Computed values

DFT (LDA) run on O6V2Zr (Cm), moments aligned in the same direction finished: net magnetization = 0.22 μB/atom
DFT-r2SCAN run on MgHg3S2Se2 (R3m) finished: cell volume per atom = 21.7 Å^3/atom
MACE-MPA-0 (machine-learned potential) run on Hf4NiPd7Zn4 (P-43m) finished: elastic stiffness c11 = 118.6 GPa, elastic stiffness c12 = 139.2 GPa, elastic stiffness c44 = 46.06 GPa
DFT-PBEsol run on Ba2IrCuCd4 (Amm2) finished: formation enthalpy = -0.17 eV per atom
DFT (LDA) run on OZr3 (R-3c), +3% isotropic strain within the (11-20) plane finished: density of electronic states g(E) within roughly 0.2 eV on either side of the Fermi level = 0.529 states/eV per atom
BEEF-vdW run on chromium trichloride (CrCl3) (Pm-3m) (remark: not the ground state) finished: cell volume per atom = 26.9 Å^3/atom; vs expt.: CrCl3 (P3212): volume = 22.60 Å³/atom (diffraction)
PET-OMAD-S (machine-learned potential) run on Al5Rh4Ti (P4/mmm) finished: elastic stiffness c44 = 109.9 GPa, isotropic Poisson ratio (VRH) = 0.266, v_L (polycrystal) = 6.294 km/s, transverse wave speed c_T in a polycrystalline solid = 3.553 km/s, Debye temperature from elastic constants = 491.8 K
SevenNet-l3i5 (machine-learned potential) run on Ga4ScTa2 (I4/mmm), +1.5% isotropic strain within the (001) plane finished: strain energy per atom = 4.179 meV atom⁻¹, half-trace of the in-plane stress tensor (compression negative) = 2.484 GPa
HISS+SOC run on C13H9BrN2O2Se (P21/c) finished: calculated band gap = 2.60 eV
optB88-vdW run on Ca2GeSiZn6 (Amm2) finished: density of electronic states g(E) within roughly 0.2 eV on either side of the Fermi level = 0.271 states/eV per atom
DFT-PBEsol run on Br6KMo (R-3m) finished: net magnetization = 0.12 μB/atom
HSEsol run on CaH6MgSr (P3m1) finished: calculated lowest direct bandgap = 4.006 eV, hole effective mass (harmonic mean over directions) = 0.435 mₑ
DFT-HSE06 run on FeInNbRu (F-43m) finished: calculated lowest direct bandgap = 1.389 eV
HSE06+D3 run on S2Sc6Se2Te5 (C2/m) finished: cell volume per atom = 27.5 Å^3/atom
DFT-PBEsol run on N2NbO4Sr2Ta (P4bm) finished: hole effective mass (harmonic mean over directions) = 0.500 mₑ, energy per atom referenced to the I4 atomic arrangement = -0.094 meV atom⁻¹
MACE-MPA-0 (machine-learned potential) run on CrFe2Rh (I-4m2) finished: elastic stiffness c44 = 116.2 GPa, isotropic Poisson ratio (VRH) = 0.269, v_L (polycrystal) = 5.399 km/s, transverse wave speed c_T in a polycrystalline solid = 3.035 km/s, Debye temperature from elastic constants = 435.6 K